Simulation summary

Calculations on the O3-sodium titanium disulfide (11-20) surface (d_slab = 10.4 Å) with r2SCAN yield an E_vac − EF of 3.68 eV.

Calculations on the HfPd8Al2 (0 0 1) surface in Immm, orthorhombic (d_slab = 6.1 Å) with PET-MAD-S 1.6 (machine-learned potential) yield a surface energy γ of 1.61 J/m2.

With HSE06, we obtain for neutral antisite Bi on the Ta sublattice in bismuth tantalate in Pnc2, orthorhombic (24-site supercell) a theoretical width of the largest electronic gap close to EF of 2.340 eV and a theoretical electronic gap between occupied and empty levels of 2.340 eV. Measurements on undoped BiTaO4 (P-1) find a band gap of 3.06 eV (powder, UV-vis diffuse reflectance).

Calculations on the Al4N2PAs (11-20) surface in P3m1, trigonal (d_slab = 8.8 Å) with HSE06 yield a theoretical direct band gap of 1.841 eV.

With HSE06, we obtain for VMoB2 in Pmc21, orthorhombic a mean density of states in a window of roughly ±0.4 eV centred on EF of 0.349 states/eV per atom, a modulus of rigidity (Hill average) of 229.0 GPa, an E_VRH of 555.9 GPa, a max. Γ phonon freq. (computed cell) of 745.7 cm⁻¹, a mixing energy relative to VB and MoB in the Pnma structure of -24.25 meV atom⁻¹ and a Poisson's ratio (Hill) of 0.213.

Calculations on MnFe2Ni in P4mm, tetragonal with PBEsol (remark: doubtful; without LO-TO splitting) yield a maximum zone-center phonon frequency (no LO-TO splitting) of 281 cm⁻¹.

With HSE06, we obtain for Pb substituting for Li (site 1 of 2) in Li2ZnSnS4 in Pc (1 in 8) a theoretical width of the largest electronic gap close to EF of 1.580 eV, a theoretical electronic gap between occupied and empty levels of 0.704 eV, a total magnetic moment per cell of 1 Bohr magnetons and a highest spin moment of any atom of 0.185 Bohr magnetons. In the lab, undoped Li2ZnSnS4 (Pc) shows a band gap of 2.87 eV (powder, diffuse reflectance).

With LDA, we obtain for the (110) surface of CsBH4 in F-43m (12.8 Å film) a theoretical bandgap of 4.94 eV.